DFT results

GLLB-SC gives demicheleite-(Br) (bismuth sulfobromide) (+3% (100) biaxial strain) a calculated smallest direct gap of 3.374 eV. Experiment gives BiSBr (Pnma) a smallest direct gap of 2.25 eV (nanostructure, optical absorption). DFT-PBE predicts that Ga3AlN4 (P3m1) has a Debye temperature from elastic constants of 663.0 K.